According to HSE06, Cs6AuCl5 (C2/m) has a computed E_gap of 4.5 eV. According to HSE06, AgCo(SeO4)2 (C2/m, monoclinic) has a computed E_gap of 1.0 eV. According to r2SCAN, La2PdAuZn4 (Amm2, orthorhombic) has a computed E_gap of 0.0 eV. According to HSE06, GdYBiO2 (I4mm, tetragonal) has a computed E_gap of 0.0 eV. At the HSE06 level, Ba2PdRhO6 (C2/m, monoclinic) shows a computed E_gap of 0.7 eV. According to r2SCAN, Hf3Cu4Ga4 (Immm, orthorhombic) has a computed E_gap of 0.0 eV. According to HSE06, PbReO4I (Pmn21, orthorhombic) has a computed E_gap of 3.0 eV. Experiment gives As2Se3 (amorphous) an optical gap of 1.8 eV (approximate). According to GW (G0W0 from r2SCAN), As2Se3 (P-3m1, trigonal) has a computed E_gap of 0.8 eV. According to HSE06, LaCeOs2As2O2 (P4mm, tetragonal) has a computed E_gap of 0.0 eV. At the HSE06 level, MgPt5Te (P4/mmm, tetragonal) shows a computed E_gap of 0.0 eV. At the HSE06 level, Fe2Co5AlB2 (P4/mbm, tetragonal) shows a computed E_gap of 0.0 eV. According to HSE06, YAcBi2O6 (R3, rhombohedral) has a computed E_gap of 4.2 eV. At the r2SCAN level, BaCu2Ga5 (Immm, orthorhombic) shows a computed E_gap of 0.0 eV. According to HSE06, RbScSnI6 (P312, trigonal) has a computed E_gap of 2.9 eV. According to r2SCAN, V2WCr (Immm) has a computed E_gap of 0.0 eV. At the HSE06 level, AgTe5 (Cmcm, orthorhombic) shows a computed E_gap of 0.0 eV. At the HSE06 level, Hg2VO3(PO4) (Cm, monoclinic) shows a computed E_gap of 3.4 eV. According to HSE06, C13H11NS2 (P-1, triclinic) has a computed E_gap of 3.0 eV. At the HSE06 level, Sr5TaN5 (Pbcm, orthorhombic) shows a computed E_gap of 2.1 eV. According to HSE06, GaHSe (Cm, monoclinic) has a computed E_gap of 2.9 eV. When Sb2Te2Se (alloy, R-3m) is measured, the band gap is 0.24 eV (300 K, infrared transmission). At the GW (G0W0 from r2SCAN) level, Sb2Te2Se (R3m) shows a computed E_gap of 0.6 eV. At the r2SCAN level, BaCo2GeAs (I4mm, tetragonal) shows a computed E_gap of 0.0 eV. According to HSE06, Fe3OF5 (C2/m, monoclinic) has a computed E_gap of 1.6 eV. According to HSE06, EuCrPoO6 (P-31c, trigonal) has a computed E_gap of 1.8 eV.